hexagonal titanium diboride by r2SCAN -> atomic volume 9 Å³ per atom [expt.: volume 8.55 Å³/atom (diffraction)]
rhombohedral PdGa₂Al₂Ge (112̄0) (R3m, rhombohedral), 8.6 Å slab by PBEsol -> average nearest-neighbor distance 2.528 angstrom, distance between the top and bottom atomic planes of the slab 7.133 angstrom, minimum distance between any two atoms 2.484 angstrom
TaC, (110) film, about 8 Å thick, with W for the outermost Ta by r2SCAN -> average nearest-neighbor distance 2.000 angstrom, geometric thickness (center to center of the outermost atoms) 6.927 angstrom, minimum distance d_min from a substitution site to any atom in the rest of the slab 1.944 angstrom
MgZnO2 (P3m1), Ga substituting for Zn (site 1 of 2), 1 in 8 by PBE+D3(BJ) (remark: doubtful: it includes the strain energy of another functional's geometry) -> energy of substitution 0.2 eV
HfMoSi2C4 (P3m1) by LDA -> density of electronic states g(E) within roughly 0.4 eV on either side of the Fermi level 0.284 states/eV per atom
tetragonal Cr₂In (110) (I4/mmm, tetragonal), 8.5 Å slab by PBEsol -> work function φ 4.7 eV
zinc selenide, (101̄0) surface slab, slab thickness of about 10 Å by HSE06 -> theoretical smallest direct gap 2.846 eV
trigonal lutetium fluoride (P3̄c1, trigonal) by HSE06@PBE -> theoretical largest energy gap near the Fermi level 10.06 eV, theoretical HOMO-LUMO gap 10.06 eV
orthorhombic Ta₃WMo₂ (Amm2, orthorhombic) by PBEsol -> atomic volume 16 Å³ per atom
6R-CaSi2 (R-3m), (11-20) surface, 3.8 Å film by PET-MAD-S 1.6 (machine-learned potential) -> surface energy γ 0.9 J m-2
ordered HfSe₀.₅S₁.₅, two-dimensional (2D) nanosheet by PBE -> EA 5.1 eV
alpha-cristobalite SiO2 (P41212), (100) surface, 4.9 Å film by LDA -> surface energy γ 0.8 J m-2 [expt.: SiO2 (phase not stated): mean surface energy 0.307 J/m² (silica)]
InAlSb2 (R3m), (11-20) surface, 4.5 Å film by PET-MAD-S 1.6 (machine-learned potential) -> surface energy γ 0.5 J m-2
W2MoSi6 (C222), (001) surface, 13.2 Å film by PET-OMAD-S+D3(BJ) (machine-learned potential) -> surface energy γ 2.8 J m-2
rhombohedral Ti₂CN (R3̄m, rhombohedral), Hᵢ (q = 0), 28 atoms/cell by r2SCAN -> density of electronic states g(E) within roughly 0.4 eV on either side of the Fermi level 0.298 states/eV per atom
tetragonal LiFeP (100) (P4/nmm, tetragonal), 9.1 Å slab by PBEsol (remark: doubtful) -> surface energy γ 1.9 J m-2
Ga2BiSe4 (P4/nnc), neutral Cu interstitial, 28-atom cell, from the pure elements by LDA -> formation energy E_f 1.2 eV
CoAl2 (P-3m1), neutral Al-on-Co antisite, 27-atom cell by rSCAN -> density of electronic states g(E) within roughly 0.4 eV on either side of the Fermi level 0.502 states/eV per atom, spin polarisation of the electronic states near the Fermi level -26.74 %, total magnetic moment per cell 5.144 μB, maximum site-projected spin moment 0.805 μB
Hf₃Se₂S₄, two-dimensional (2D) nanosheet by revPBE (remark: doubtful: it includes the strain energy of another functional's geometry) -> mixing energy relative to isostructural HfSe₂ and HfS₂ sheets -0.200 meV atom⁻¹
coloradoite (mercury telluride) by r2SCANh -> theoretical E_gap 0.3 eV [expt.: band gap 0 eV (a semimetal, at an unstated temperature)]
HfZrN2 (P-3m1), neutral Hf vacancy (site 1 of 2), 36-atom cell by PBEsol -> avg. 1NN radial relaxation around the defect (+ outward, − inward) 0.090 angstrom, greatest distance moved by any host atom 0.095 angstrom
rhombohedral ordered Hg₀.₅Zn₀.₅Te (112̄0) (R3m, rhombohedral), 4.4 Å slab by RPBE -> IP 5.2 eV
InGa4P2As3 (R3m), Pb substituting for In, 1 in 4 by WC (remark: doubtful: it includes the strain energy of another functional's geometry) -> energy of substitution 1.3 eV
wurtzite cadmium sulfide by SCAN -> theoretical largest energy gap near the Fermi level 1.468 eV, theoretical HOMO-LUMO gap 1.468 eV [expt.: band gap 2.45 eV (wurtzite, direct)]